Calculated properties

rhombohedral nickel monogermanide (space group #166)
functional: PW91
remark: doubtful: it includes the strain energy of another functional's geometry
ΔEf: -0.06 eV atom⁻¹

monoclinic ordered MgGe0.5Si0.5N2 (space group #4), Ga-for-Si substitution (Ga_Si), 1 in 4
functional: DFT (PBE)
theoretical largest gap near EF: 3.243 eV
theoretical energy of the lowest unoccupied state relative to the highest occupied state: 0.000 eV

tetragonal ordered Sn0.5Ge0.5O2(100) surface (space group #113), 7.0 Å film
functional: DFT-LDA
E_vac − E_CBM: 6.88 eV

α-elemental iron
functional: EAM (force field)
bulk modulus: 177 GPa
lab value: bulk modulus = 170 GPa (α)

orthorhombic PdNi2(100) surface (space group #71), 4.0 Å film
functional: MEAM (force field)
surface energy: 1.76 J m-2

orthorhombic ordered Cd0.25Zn0.75S (space group #38)
functional: DFT (PBEsol)
ΔEf: -0.72 eV atom⁻¹

orthorhombic ordered W0.5Mo0.5Se2 (space group #51), two-dimensional (2D) nanosheet, 1 layer
functional: PBE+D3(BJ)
ionization energy: 5.18 eV

CoC2N2S2 (space group C2/m), sheet, 3 layers
functional: rVV10
maximum atom-resolved spin moment: 0.756 Bohr magnetons

Mo2Ga5 (space group P4/mbm), (100) surface, 4.6 Å film
functional: DFT-LDA
density of states within about 0.2 eV of the Fermi energy: 0.472 states/eV per atom

wurtzite zinc(II) sulfide (space group #186), neutral interstitial Li atom (Li_i), 36-atom cell
functional: PBE0
remark: doubtful: the cell, or its vacuum, may be too small for this result
theoretical largest gap near EF: 2.945 eV
theoretical energy of the lowest unoccupied state relative to the highest occupied state: 0.000 eV
lab value: undoped ZnS (2H, P63mc): band gap = 3.91 eV (2 K, gap at Gamma)

monoclinic ordered W0.5Mo0.5STe (space group #8), two-dimensional (2D) nanosheet, 1 layer
functional: HSE06@PBE
ionization energy: 5.16 eV

arsenic, two-dimensional (2D) nanosheet, under +2% of biaxial strain in its plane
functional: DFT-LDA
a: 3.792 angstrom
cell parameter along the b axis: 4.348 angstrom
thickness between the outermost atoms: 2.380 angstrom

monoclinic Ni3In2Bi2(001) surface (space group #12), 15.4 Å film
functional: r2SCAN meta-GGA
mean nearest-neighbour (NN) spacing: 2.609 angstrom
film thickness (nucleus to nucleus): 13.92 angstrom
shortest interatomic distance: 2.464 angstrom

monoclinic ScSb3SeTe5 (space group #8)
functional: PBE+D3(BJ)
cell volume per atom: 29.2 Å3/atom

rhombohedral TiHfCN(11-20) surface (space group #160), 4.7 Å film
functional: DFT (PBEsol)
workfunction: 3.59 eV

Sn2GeSiO8 (space group Cmmm), neutral O vacancy (next to 1 Ge and 2 Sn), 24-atom cell, from the pure elements
functional: MACE-MPA-0 (machine-learned potential)
E_f: 4.38 eV

monoclinic ordered Hf0.5Zr2.5CN2 (space group #6)
functional: PET-OMat-S (machine-learned potential)
G_Hill: 146.5 GPa
VRH Young's modulus: 363.3 GPa
max. Γ phonon freq. (computed cell): 592.9 cm^-1
alloy formation enthalpy from the P21/m parent compounds Hf3CN2 and Zr3CN2: -1.058 meV atom⁻¹
Hill-averaged Poisson ratio: 0.240
longitudinal sound velocity vl (polycrystalline): 7.320 km s⁻¹

cubic ordered Si0.125Ge0.875 (space group #215)
functional: WC
remark: doubtful: it includes the strain energy of another functional's geometry
ΔEf: 0.01 eV atom⁻¹

gamma-TiCu (space group P4/nmm), (100) surface, 9.4 Å film
functional: DFT (PBE)
mean nearest-neighbour (NN) spacing: 2.581 angstrom
film thickness (nucleus to nucleus): 7.736 angstrom
shortest interatomic distance: 2.547 angstrom

alpha-platinum(IV) oxide (space group #164), two-dimensional (2D) nanosheet, 1 layer
functional: DFT-LDA
conduction-band effective mass: 1.40 mₑ

tetragonal ordered Cs0.75K0.25Cl0.5I0.5 (space group #139)
functional: PET-OMAD-S (machine-learned potential)
ΔEf: -1.77 eV atom⁻¹

tetragonal LaOs2Si2 (space group #139)
functional: MACE-MPA-0 (machine-learned potential)
cell volume per atom: 18.2 Å3/atom

m-lanthanum orthoniobate(010) surface, 5.7 Å film
functional: DFT (PBEsol)
theoretical minimum vertical band gap: 4.312 eV
lab value: bulk LaNbO4 (monoclinic fergusonite, C2/c): band gap = 4.35 eV (powder, UV-vis diffuse reflectance)

tetragonal ordered PbHf0.5Ti0.5O3 (space group #99), neutral vacant Hf site (Vac_Hf), 40-atom cell
functional: r2SCAN+rVV10
theoretical largest gap near EF: 1.465 eV
theoretical energy of the lowest unoccupied state relative to the highest occupied state: 1.016 eV